{"compound": "KLiPt₃Ga₄", "space_group": "P4/mmm", "method": "GGA-PBE", "energy above competing phases [meV/atom]": 23, "states at Fermi level [per eV per atom]": 0.38}
{"compound": "YWTc₂", "space_group": "Fm3̄m", "method": "r²SCAN+rVV10", "formation energy [eV per atom]": 0.08}
{"compound": "scheelite HfGeO₄", "method": "HSE", "theoretical least direct gap [eV]": 6.40}
{"compound": "anti-rutile Ti₂N", "system": "(110) surface", "method": "the study of a molecule's splitting in DFT (r²SCAN, on a path from the gas that only a learned potential relaxed)", "remark": "on (110)", "barrier to splitting gaseous H2 in r2SCAN [eV]": 0.00}
{"compound": "Ba₃Gd₄O₉", "space_group": "R3", "method": "r²SCAN", "volume [Å³ per atom]": 17.7}
{"compound": "Ca₃Be₄Zn₂As₆", "space_group": "P3̄m1", "method": "r²SCAN", "electronic permittivity by r2SCAN": 9.46}
{"compound": "CdCl₂", "space_group": "R3̄m", "method": "evGW0 from PBE", "least direct gap by evGW0 [eV]": 6.06, "measured": "band gap 6.4 eV (single crystal, near-normal-incidence reflectance)"}
{"compound": "ThRh₂Ge₂", "space_group": "I4/mmm", "system": "(114) surface", "method": "r²SCAN+rVV10", "surface energy [J/m²]": 1.66}
{"compound": "ordered ZnTe₀.₂Se₀.₈", "space_group": "I4̄", "method": "r²SCAN+rVV10", "magnetic moment [μB per atom]": 0.00}
{"compound": "PICl₄", "space_group": "Pbcm", "system": "(010) surface", "method": "HSE06, with the vacuum from r²SCAN+rVV10", "ionisation energy by HSE06 [eV]": 5.85, "electron affinity by HSE06 at the most stable face [eV]": 2.90}
{"compound": "Ta₂CSb₂", "space_group": "P3̄m1", "method": "r²SCAN", "magnetic moment [μB per atom]": 0.00}
{"compound": "Ir Σ5(310) with B and Zr", "method": "GGA-PBE", "boundary energy [J/m²]": -0.679, "work of separation [J/m²]": 4.74, "segregation energy of the least bound solute [eV]": -1.40, "boundary expansion [Å]": 1.22}
{"compound": "BaCO3", "space_group": "Pmmn", "method": "r²SCAN", "electronic permittivity by r2SCAN": 3.06}
{"compound": "Cd₂SF₂", "space_group": "P3̄m1", "method": "r²SCAN+rVV10", "density [g/cm³]": 6.21, "energy above competing phases [meV/atom]": 27, "cohesive energy [eV/atom]": 3.31}
{"compound": "LiBa₂I₅", "space_group": "I4/mcm", "method": "r²SCAN+rVV10", "density [g/cm³]": 4.14, "energy above competing phases [meV/atom]": 76, "cohesive energy [eV/atom]": 3.50}
{"compound": "LiAsF₆", "space_group": "P4₂/m", "method": "HSE", "theoretical band gap [eV]": 8.37}
{"compound": "TlCu₃Se₂", "space_group": "C2/m", "system": "element: Cu, temperature: 600, vacancies: 0", "method": "PET-MAD corrected by r²SCAN, by classical dynamics", "remark": "the mean slope of a curved Arrhenius plot", "activation energy of Cu's diffusion in the perfect crystal, in dynamics under a potential corrected by DFT [eV]": 0.49}
{"compound": "LaPtGe", "space_group": "I4₁md", "system": "(112) surface", "method": "GGA-PBE", "surface energy [J/m²]": 0.89}
{"compound": "BaSrPdAg", "space_group": "Pmmn", "system": "(001) surface", "method": "r²SCAN", "surface energy [J/m²]": 0.26}
{"compound": "ZnInAlSe₄", "space_group": "I4̄", "method": "r²SCAN+rVV10", "volume [Å³ per atom]": 25.2}
{"compound": "Cs₂Pt₃Tl₅", "space_group": "P6/mmm", "method": "r²SCAN", "magnetic moment [μB per atom]": 0.00}
{"compound": "SrSmAl6", "space_group": "P-6m2", "system": "interstitial H", "method": "r²SCAN", "remark": "4f moments left out", "binding energy of one added H atom [eV]": 0.15, "volume that one added H atom takes up [Å³]": -1.4, "change of the cell's net moment with one H atom added [μB]": 0.00}
{"compound": "Al₆C₃N₂", "space_group": "R3̄m", "method": "HSE", "formation energy [eV per atom]": -0.56}
{"compound": "LiZnAlF₆", "space_group": "Cmmm", "method": "r²SCAN", "volume [Å³ per atom]": 10.3}